LDA predicts that ordered Ge0.25Si0.75O2 in C2 (-1.6% (100) biaxial strain) has a calculated band gap of 4.67 eV. rev-vdW-DF2 predicts that NaAsF6 in Fm-3m has a m_e* of 0.95 m_e. PBE predicts that Bi6AlGa5 in Cm has an E_f of 0.04 eV atom⁻¹. r2SCAN predicts that Bi2NiSiO6 in R3 (remark: doubtful: it includes the strain energy of another functional's geometry) has an E_f of -1.75 eV atom⁻¹. PBE+U gives Li3Cr4O8 in R-3m a cell length a of 5.920 Å and a c-axis lattice parameter of 14.58 Å. PBE gives GaTlTeSe in Amm2 (remark: doubtful: it includes the strain energy of another functional's geometry) a configurational energy (Ima2 ordering taken as zero) of -2.434 meV per atom. In the lab, unstrained InP (F-43m) shows a band gap of 1.42 eV. GW (G₀W₀@PBE) predicts that zinc-blende InP in F-43m (+2% uniaxial strain along [111]) has a calculated minimum direct band gap of 1.142 eV. PET-OMAD-S+D3(BJ) (machine-learned potential) gives ordered Mg0.5Zn0.5Se in R3m an E_f of -0.87 eV atom⁻¹. In experiments on unstrained Li2TiTeO6 (Pnn2), the band gap is 3.67 eV. HSE06 gives Li2TiTeO6 in R3 (on the lattice of Li2ZrTeO6) a calculated minimum direct band gap of 3.873 eV. PBEsol gives NiFe5 in C2/m (uniaxial [010] strain of -1.2%) a maximum first-shell Fe–neighbour separation r_max of 2.445 Å and an average transverse strain of 0.528 %. PBEsol predicts that TaCrO4 in I41md (+2.4% (110) biaxial strain, out-of-plane dimension fixed) has a nearest-neighbor distance averaged over all atoms of 1.971 Å, a shortest bond length from Ta to its first coordination sphere of 1.941 Å and a maximum first-shell Ta–neighbour separation r_max of 2.053 Å. PBEsol gives ordered Ba0.5Sr0.5Si2 in I-4m2 a mean atomic volume of 23.5 Å3/atom. LAK gives T′-La2PdO4 in I4/mmm (at 2 GPa) (remark: doubtful) a density of states within about 0.2 eV of the Fermi energy of 0.216 states/eV per atom. PBEsol gives NiPdCoRu in Pmmm (+3% (001) biaxial strain) a density of states within about 0.2 eV of the Fermi energy of 1.452 states/eV per atom, a spin polarization ratio near the Fermi energy of -26.98 % and a maximum site-projected spin moment of 1.905 μ_B. Experimentally, TiO2 (I41/amd) has a smallest direct gap of 3.98 eV (anatase, experiment quoted from earlier work). HSE06 gives TiO2 (anatase) a calculated minimum direct band gap of 3.848 eV. PBEsol gives Fe4O3F5 in Amm2 (-2.25% uniaxial strain along [010]) a total magnetic moment per atom of 0.03 μ_B/atom. HSE06 predicts that HfZr4O10 in I4/m (+1.5% biaxial strain in the (100) plane, other dimensions held) has a calculated band gap of 4.75 eV. r2SCAN gives BiInCu4 in P-6m2 (under 12 GPa) a volume change of -10.23 %. rev-vdW-DF2 predicts that HfCl3 in P63/mcm has a mean atomic volume of 25.5 Å3/atom. PBEsol gives ordered Ga0.5Al0.5As in P-4m2 (-4.5% (001) biaxial strain, out-of-plane dimension fixed) (remark: doubtful) an ε(0) of 12.3. PBE predicts that RhCoAl2 in P4/mmm (-0.75% uniaxial strain along [100]) has a density of states within about 0.2 eV of the Fermi energy of 0.377 states/eV per atom, a mean Fermi velocity ⟨v_F⟩ of 3.719 10⁵ m/s, a strain energy of 0.648 meV per atom and an axial stress under uniaxial loading (tensile positive) of -2.035 GPa. PBE0 gives AlSrLi3Te4 in P-43m a calculated band gap of 2.92 eV. SCAN predicts that AlGaSc2O6 in P-6m2 (uniaxial [1-100] strain of -1.5%) has a harmonic mean of the directional hole effective masses of 1.204 m_e. B3LYP predicts that InGaSeTe in R3m (remark: doubtful: the step to a band edge, which was taken from another method's bands, may not hold here) has a calculated band gap of 0.42 eV. PBE+D3(BJ) predicts that VBiTe4 in P2/m has a calculated density of 7.524 g cm⁻³, a nearest-neighbor distance averaged over all atoms of 2.754 Å, a cell length a of 5.935 Å, a unit-cell parameter b of 3.787 Å, a c-axis lattice parameter of 7.592 Å and an angle β between the conventional lattice vectors a and c of 94.90 degrees. HSE06 gives Ga3Sc4BN8 in Pm (under 6 GPa) a calculated band gap of 3.08 eV. rigid-ion Morse (force field) gives Zr2SrCaO6 in Amm2 a lowest optical-branch frequency at the BZ center (negative for an imaginary mode) of -69.89 cm⁻¹. Measurements on unstrained V4SrCs2O12 (P4/mmm) find a volume of 18.40 Å³/atom (diffraction). r2SCAN predicts that V4SrCs2O12 in P4/mmm (uniaxial [001] strain of -3%) has a mean atomic volume of 18.4 Å3/atom. PBE+D3(BJ) gives TeSe in P3221 a lowest optical-branch frequency at the BZ center (negative for an imaginary mode) of 41.16 cm⁻¹. BLYP gives CsCl-type RuSi (using the RuAl cell parameters) a mean Fermi velocity ⟨v_F⟩ of 8.545 10⁵ m/s and a stiffness matrix element C11 of 337.6 GPa. r2SCAN predicts that CaSnO2 in P4mm has a K_0 of 37 GPa. PBE+D3(BJ) predicts that SnGa2CdO6 in P-3m1 (-2% (0001) biaxial strain) has a cell length a of 3.187 Å, a c-axis lattice parameter of 14.14 Å, a calculated density of 6.227 g cm⁻³, a nearest-neighbor distance averaged over all atoms of 1.963 Å, a shortest bond length from Cd to its first coordination sphere of 2.275 Å and a maximum first-shell Cd–neighbour separation r_max of 2.275 Å.